We ran PET-OMat-S (machine-learned potential) on a sheet of VSSe (-1% biaxial strain in its plane) and found that its lowest optical-branch frequency at the BZ center (negative for an imaginary mode) is 156.5 cm-1.
We ran PBEsol+D4 on CaO (+2% biaxial strain in the (001) plane) and found that its lowest optical-branch frequency at the BZ center (negative for an imaginary mode) is 230.7 cm-1 and its average high-frequency dielectric constant is 3.847. In experiments on unstrained CaO (NaCl type, Fm-3m), the electronic permittivity is 3.28.
When delta-TiH2 (Fm-3m) (-0.75% biaxial strain in the (110) plane) is calculated with GGA-PBE, the lowest optical-branch frequency at the BZ center (negative for an imaginary mode) is 1060 cm-1.
When Cu2AuBi (F-43m) is calculated with GGA-PBEsol, the lowest optical-branch frequency at the BZ center (negative for an imaginary mode) is 55.62 cm-1.
We ran GGA-PBEsol on SnGeSeTe (P4/mmm) and found that its lowest optical-branch frequency at the BZ center (negative for an imaginary mode) is -111.2 cm-1.
We ran GGA-PBEsol on GeSb2S4 (I-4m2) and found that its lowest optical-branch frequency at the BZ center (negative for an imaginary mode) is -146.8 cm-1.
We ran GGA-PBEsol on willemite-II Si3N4 (I-43d) (-4.5% biaxial strain in the (110) plane, other dimensions held) and found that its lowest optical-branch frequency at the BZ center (negative for an imaginary mode) is 252.5 cm-1, its average high-frequency dielectric constant is 4.647 and its long-wavelength refractive index n∞ averaged over polarisation directions is 2.156. Measurements on unstrained Si3N4 (P63/m) find an electronic permittivity of 4. Measurements on unstrained Si3N4 (amorphous) find a refractive index of 2.05 (infrared).
We ran SevenNet-l3i5 (machine-learned potential) on SnWNiBaO6 (F-43m) and found that its lowest optical-branch frequency at the BZ center (negative for an imaginary mode) is -140.4 cm-1.
When ordered ZnS0.5Se0.5 (P3m1) (-1% biaxial strain in the (0001) plane) is calculated with SevenNet-0 (machine-learned potential), the lowest optical-branch frequency at the BZ center (negative for an imaginary mode) is 66.73 cm-1.
We ran PBEsol+D3 on ordered In0.5Al0.5Sb (R3m) (+6.75% shear strain between [1-100] and [0001]) and found that its lowest optical-branch frequency at the BZ center (negative for an imaginary mode) is 35.54 cm-1.
When MgO (+2.4% biaxial strain in the (111) plane) is calculated with LDA, the lowest optical-branch frequency at the BZ center (negative for an imaginary mode) is 372.8 cm-1, the average high-frequency dielectric constant is 3.216, the long-wavelength refractive index n∞ averaged over polarisation directions is 1.793 and the extraordinary minus ordinary refractive index is -0.014. When unstrained MgO (Fm-3m) is measured, the electronic permittivity is 3 (from n squared) and the refractive index is 1.74 (at 589 nm).
We ran MACE-MPA-0 (machine-learned potential) on AlMnLa2O6 (P4/mmm) and found that its lowest optical-branch frequency at the BZ center (negative for an imaginary mode) is 49.20 cm-1.